Measurements on Mo2B (I4/mcm) find a = 5.54, c = 4.74 Å (CuAl2 type (C16)) and a density of 9.26 g/cm³ (tetragonal). tetragonal Mo2B in I4/mcm was studied in r2SCAN meta-GGA, where its cell length a equals 5.544 Å, its lattice constant c equals 4.757 Å, its calculated density equals 9.209 g/cm^3, its average nearest-neighbor distance equals 2.377 Å, its shortest Mo–X distance (X in the first shell) equals 2.377 Å and its longest center-to-vertex distance in the Mo coordination polyhedron equals 3.033 Å. Nb2MoO8 in Cmm2 (-1.2% uniaxial strain along [010]) was studied in HSE06 hybrid DFT, where its cell length a equals 3.776 Å, its unit cell dimension b equals 20.24 Å, its lattice constant c equals 3.965 Å, its calculated density equals 4.491 g/cm^3 and its mean transverse strain ε_trans equals 0.375 %. Within r2SCAN meta-GGA, Pd3Au2Al in Cmmm (-2% biaxial strain in the (001) plane) is found to have a cell length a of 4.087 Å, a unit cell dimension b of 12.23 Å, a lattice constant c of 7.409 Å, a calculated density of 13.27 g/cm^3, an average nearest-neighbor distance of 2.677 Å and a shortest Pd–X distance (X in the first shell) of 2.624 Å. Within r2SCAN meta-GGA, HfMoO5 in Amm2 (at 2 GPa) is found to have a cell length a of 3.814 Å, a unit cell dimension b of 3.827 Å, a lattice constant c of 13.28 Å, a calculated density of 6.074 g/cm^3, an average nearest-neighbor distance of 1.894 Å and an average nearest-neighbor distance at the 6-coordinate Hf site of 2.078 Å. In experiments on C34H28N4 (C2/m), c = 12.88 Å (single crystal, 296 K, single-crystal X-ray diffraction, on the paper's own axes). Within r²SCAN+D3(BJ), C34H28N4 in C2/m is found to have a cell length a of 19.11 Å, a lattice constant c of 12.62 Å, a calculated density of 1.282 g/cm^3, an average nearest-neighbor distance of 1.165 Å, a lattice parameter β (conventional cell) of 127.4 ° and a shortest N–X distance (X in the first shell) of 1.154 Å. WSiO4 in I41md (I41md order) was studied in r2SCAN meta-GGA, where its cell length a equals 6.121 Å, its lattice constant c equals 6.057 Å, its calculated density equals 8.077 g/cm^3 and its average nearest-neighbor distance equals 1.789 Å. K2PdS2 in Immm was studied in r2SCAN meta-GGA, where its cell length a equals 3.614 Å, its unit cell dimension b equals 7.141 Å, its lattice constant c equals 9.373 Å, its calculated density equals 3.415 g/cm^3, its average nearest-neighbor distance equals 2.729 Å and its shortest Pd–X distance (X any atom) equals 2.381 Å. Sn4S2OSe3Te2 in Pm (+2.4% biaxial strain in the (001) plane) was studied in r²SCAN+rVV10, where its cell length a equals 6.625 Å, its unit cell dimension b equals 3.869 Å, its calculated density equals 5.541 g/cm^3, its average nearest-neighbor distance equals 2.589 Å, its shortest S–X distance (X in the first shell) equals 2.612 Å and its longest center-to-vertex distance in the S coordination polyhedron equals 2.671 Å. Within r2SCAN meta-GGA, Ti8Cr in I4/mmm is found to have a cell length a of 9.751 Å, a lattice constant c of 3.133 Å, a calculated density of 4.850 g/cm^3 and an average nearest-neighbor distance of 2.675 Å. Measurements on unstrained CsPbBr3 (orthorhombic, Pnma) find a density of 4.87 g/cm³ (300 K). Within HSE06 hybrid DFT, tetragonal CsPbBr3 (-1% uniaxial strain along [001]) is found to have a cell length a of 8.298 Å, a lattice constant c of 5.974 Å, a calculated density of 4.682 g/cm^3, an average nearest-neighbor distance of 3.148 Å, a shortest Cs–X distance (X in the first shell) of 3.744 Å and a longest center-to-vertex distance in the Cs coordination polyhedron of 4.149 Å. Within PBE+U, V2In3O9 in P21 is found to have a cell length a of 5.238 Å, a unit cell dimension b of 5.371 Å, a lattice constant c of 12.72 Å and a lattice parameter β (conventional cell) of 95.80 °. In experiments on TiCo2 (Fd-3m), a = 6.692 Å (MgCu2 type (C15)). C15 TiCo2 in Fd-3m was studied in r2SCAN meta-GGA, where its cell length a equals 6.578 Å, its calculated density equals 7.735 g/cm^3 and its average nearest-neighbor distance equals 2.459 Å. Within r2SCAN meta-GGA, Ni2Se3 in R-3 is found to have a cell length a of 6.199 Å, a lattice constant c of 15.67 Å, a calculated density of 6.769 g/cm^3 and an average nearest-neighbor distance of 2.408 Å. Within r2SCAN meta-GGA, RhLiZnGa in Pm (+1.5% uniaxial strain along [001]) is found to have a cell length a of 4.928 Å, a unit cell dimension b of 4.184 Å, a lattice constant c of 5.399 Å, a calculated density of 7.367 g/cm^3, an average nearest-neighbor distance of 2.470 Å and a shortest Rh–X distance (X in the first shell) of 2.506 Å. Within DFT (PBEsol), Co6N in P-31m (spins ferromagnetic) is found to have a cell length a of 4.367 Å, a lattice constant c of 4.146 Å, a calculated density of 8.915 g/cm^3 and an average nearest-neighbor distance of 1.840 Å. Within HSE06+D3, Cl in I4/m is found to have a cell length a of 12.00 Å and a lattice constant c of 4.031 Å. Zr3PbC in Cmcm (-1.6% biaxial strain in the (010) plane) was studied in r2SCAN meta-GGA, where its cell length a equals 3.400 Å, its unit cell dimension b equals 12.66 Å, its lattice constant c equals 9.033 Å, its calculated density equals 8.420 g/cm^3, its average nearest-neighbor distance equals 2.448 Å and its shortest C–X distance (X in the first shell) equals 2.286 Å. Pd3ZnO6 in Cmmm (-1% uniaxial strain along [010]) was studied in HSE06 hybrid DFT, where its cell length a equals 7.117 Å, its unit cell dimension b equals 9.786 Å, its lattice constant c equals 3.099 Å, its calculated density equals 7.396 g/cm^3, its average nearest-neighbor distance equals 1.985 Å and its shortest O–X distance (X in the first shell) equals 1.941 Å. ScB3N4 in P-43m (P-42m order) was studied in HSE06 hybrid DFT, where its cell length a equals 3.957 Å, its calculated density equals 3.576 g/cm^3 and its average nearest-neighbor distance equals 1.689 Å. Within r2SCAN meta-GGA, In3GaP4 in Amm2 (+2.25% biaxial strain in the (001) plane) is found to have a cell length a of 4.186 Å, a unit cell dimension b of 8.378 Å, a lattice constant c of 11.32 Å, a calculated density of 4.500 g/cm^3, an average nearest-neighbor distance of 2.479 Å and a shortest P–X distance (X in the first shell) of 2.414 Å. As measured, C29H23OP (Cc) has a = 15.88, b = 9.954, c = 15.133 Å (single crystal, 273 K, single-crystal X-ray diffraction, on the paper's own axes). C29H23OP in Cc (at 1 GPa) was studied in rVV10, where its cell length a equals 15.40 Å, its unit cell dimension b equals 9.354 Å, its lattice constant c equals 14.81 Å, its calculated density equals 1.368 g/cm^3, its average nearest-neighbor distance equals 1.149 Å and its shortest P–X distance (X in the first shell) equals 1.512 Å. Within HSE06+D3, C4H20B4Cl2N2O6 in P-1 (at 2 GPa) is found to have a cell length a of 4.848 Å, a unit cell dimension b of 8.528 Å, a lattice constant c of 8.810 Å, a calculated density of 1.600 g/cm^3, an average nearest-neighbor distance of 1.149 Å and a shortest Cl–X distance (X in the first shell) of 2.034 Å. Within DFT (PBEsol), Zr2FeIr2CoAl2 in P-4m2 (+1% uniaxial strain along [001]) is found to have a cell length a of 4.338 Å, a lattice constant c of 6.234 Å, a calculated density of 10.41 g/cm^3, an average nearest-neighbor distance of 2.670 Å, a shortest Fe–X distance (X in the first shell) of 2.669 Å and a longest center-to-vertex distance in the Fe coordination polyhedron of 2.670 Å. Within DFT (PBEsol), In3AsSb2 in Cm is found to have a cell length a of 6.536 Å, a unit cell dimension b of 5.693 Å, a lattice constant c of 8.399 Å, a calculated density of 7.274 g/cm^3, an average nearest-neighbor distance of 2.887 Å and a lattice parameter β (conventional cell) of 104.4 °. Within r2SCAN meta-GGA, Hf2N2Se in P63/mmc (-0.8% biaxial strain in the (0001) plane) is found to have a cell length a of 3.578 Å, a lattice constant c of 13.22 Å, a calculated density of 10.51 g/cm^3, an average nearest-neighbor distance of 2.264 Å, a shortest Hf–X distance (X in the first shell) of 2.110 Å and a longest center-to-vertex distance in the Hf coordination polyhedron of 2.168 Å. Within r²SCAN+D3(BJ), Cu2V2Se3S3 in Pm is found to have a cell length a of 6.536 Å, a unit cell dimension b of 3.287 Å, a lattice constant c of 8.878 Å, a calculated density of 5.255 g/cm^3, an average nearest-neighbor distance of 2.361 Å and a lattice parameter β (conventional cell) of 111.4 °. Within r2SCAN meta-GGA, La5Y3Sb8 in R-3m (+0.75% biaxial strain in the (0001) plane) is found to have a cell length a of 9.169 Å, a lattice constant c of 22.11 Å, a calculated density of 5.989 g/cm^3, an average nearest-neighbor distance of 3.198 Å, a shortest La–X distance (X in the first shell) of 3.225 Å and a longest center-to-vertex distance in the La coordination polyhedron of 3.281 Å. Within r2SCAN meta-GGA, Ga4AlP2As3 in Imm2 (+2.4% biaxial strain in the (010) plane) is found to have a cell length a of 4.045 Å, a unit cell dimension b of 3.907 Å, a lattice constant c of 28.53 Å, a calculated density of 4.364 g/cm^3, an average nearest-neighbor distance of 2.430 Å and a shortest Ga–X distance (X in the first shell) of 2.396 Å. Within HSE06 hybrid DFT, ZnTl3AsSe4 in P1 (-0.5% biaxial strain in the (001) plane) is found to have a cell length a of 5.941 Å, a unit cell dimension b of 7.217 Å, a lattice constant c of 7.334 Å, a calculated density of 6.758 g/cm^3, an average nearest-neighbor distance of 2.558 Å and a shortest Tl–X distance (X in the first shell) of 2.644 Å. LaScO2Se in Cmcm (+2.4% uniaxial strain along [100]) was studied in HSE06 hybrid DFT, where its cell length a equals 5.595 Å, its unit cell dimension b equals 12.19 Å, its lattice constant c equals 5.351 Å, its calculated density equals 5.364 g/cm^3, its average nearest-neighbor distance equals 2.350 Å and its shortest La–X distance (X in the first shell) equals 2.411 Å. Within r2SCAN meta-GGA, PbSnZnSe3 in I4mm (at 1 GPa) is found to have a cell length a of 4.214 Å, a lattice constant c of 17.30 Å, a calculated density of 6.790 g/cm^3, an average nearest-neighbor distance of 2.596 Å, a shortest Zn–X distance (X in the first shell) of 2.444 Å and a longest center-to-vertex distance in the Zn coordination polyhedron of 2.481 Å. Pd6AuCu in P4/mmm (+2.4% uniaxial strain along [001]) was studied in r2SCAN meta-GGA, where its cell length a equals 3.868 Å, its lattice constant c equals 7.968 Å, its calculated density equals 12.52 g/cm^3, its average nearest-neighbor distance equals 2.722 Å, its shortest Cu–X distance (X in the first shell) equals 2.718 Å and its longest center-to-vertex distance in the Cu coordination polyhedron equals 2.735 Å.